Simulation summary

## GaS (R-3m), sheet, 3 layers
r2SCAN+rVV10 results
electron affinity: 3.8 eV

## MgMn6Al3As3 (magnesium manganese aluminum arsenide) (P-6m2, #187)
PET-OMat-S (machine-learned potential) results
formation energy: -0.2 eV per atom

## LiNbO2 (lithium niobium oxide) (P6_3/mmc, #194), N_{O}, 1 out of 16
LDA results
substitution energy: 3.1 eV

## InGaAlN3 (indium gallium aluminum nitride) (P3m1, #156), (11-20) face, 8.2-Å-thick slab
PBE+D3 results
remark: doubtful: it includes the strain energy of another functional's geometry
surface energy: 1.7 J/m²

## LiAgH4N2 (Fdd2, #43)
PBEsol results
remark: doubtful
hole mass (harmonic mean over directions): 1.545 m_e

## rhombohedral Sb (R-3m), (11-20) surface, 8.8 Å film
WC results
remark: doubtful
density of states within about 0.2 eV of the Fermi level: 0.211 states/eV per atom

## Ge2SSe (Pmc21), sheet, 3 layers
HSE06@PBE results
calculated smallest direct gap: 1.496 eV
measured: bulk Ge2SSe (alloy, Pnma): smallest direct gap = 1.38 eV (polarised absorption and photoreflectance)

## VCrBr3Cl3, sheet
HSE06 results
net magnetic moment: 0.6 μB per atom

## ordered W0.5Mo0.5Te2 (Pmmn, #59), two-dimensional (2D) nanosheet, layer count 1
LDA results
ionization potential: 5.1 eV

## ordered Ba0.5Sr0.5FI (R-3m, #166), Rb_{Ba}, 1 out of 4
PBEsol results
remark: doubtful: the moment doesn't fit the electron count, so bands are partly filled on this k-mesh
calculated widest gap near the Fermi level: 1.835 eV
calculated gap between filled and empty levels: 0.000 eV

## NbAs2 (C2/m), (100) surface, 16.3 Å film
PET-MAD-S 1.6 (machine-learned potential) results
surface energy: 1.5 J/m²

## TiNbRu2 (Fm-3m)
r²SCAN results
mean Fermi velocity: 3.386 10⁵ m/s

## ZnGeO3 (C2/m, #12)
PBEsol results
density: 5.534 g/cm³
mean distance to the nearest neighbour: 1.821 Å
lattice constant b: 3.040 Å
lattice constant c: 5.809 Å
β of the conventional cell: 101.6 °
mean distance from Zn to its 6 nearest neighbours: 2.098 Å

## rhodochrosite (MnCO3), neutral F_{i}, 40-atom host supercell
r²SCAN results
net spin moment of the cell: 1 μB
largest spin moment on one atom: 4.257 μB

## PbSnS2 (P21/m), sheet, 3 layers
rev-vdW-DF2 results
remark: doubtful
ionization potential: 4.8 eV

## ordered Mg0.25Cd0.25Hg0.5Br2, two-dimensional (2D) nanosheet
PW91 results
remark: doubtful: it includes the strain energy of another functional's geometry
energy of mixing from CdHgBr4 and MgHgBr4 as such sheets: 0.961 meV/atom

## W2Ta2CN (P2/m, #10), neutral Ta_{i}, 24-atom host supercell
PBEsol results
density of states within about 0.4 eV of the Fermi level: 0.474 states/eV per atom

## RbC8 (P6/mmm), (10-10) surface, 12.9 Å film
LDA results
density of states within about 0.2 eV of the Fermi level: 0.537 states/eV per atom

## ordered Ta0.5Nb0.5Ru3 (C2/m, #12), neutral V_{Ru} (next to 1 Nb, 8 Ru and 3 Ta), 32-site supercell, all Δμ = 0 relative to the elemental phases
PBE results
remark: doubtful: it includes the strain energy of another functional's geometry
formation energy: 2.2 eV

## IrCu5Al4 intermetallic (C2/m, #12), (010) face, 6.0-Å-thick slab
PET-OMat-S (machine-learned potential) results
surface energy: 1.4 J/m²

## rhombohedral Ca3SiO5 (R3m), neutral Ca vacancy (site 1 of 3), 27-atom cell
revPBE results
net spin moment of the cell: 2 μB
largest spin moment on one atom: 0.509 μB

## CoNiCuSn intermetallic (P2_1/m, #11), (010) face, 4.3-Å-thick slab
r²SCAN results
remark: doubtful: it includes the strain energy of another functional's geometry
surface energy: 1.2 J/m²

## ZrAs2 (zirconium arsenide) (Pnma, #62), (001) face, 13.5-Å-thick slab
PET-OMat-S (machine-learned potential) results
surface energy: 1.2 J/m²

## AgCuS (silver copper sulfide) (Cmcm, #63), (010) face, 10.3-Å-thick slab
PBE+D3(BJ) results
ionization potential: 4.8 eV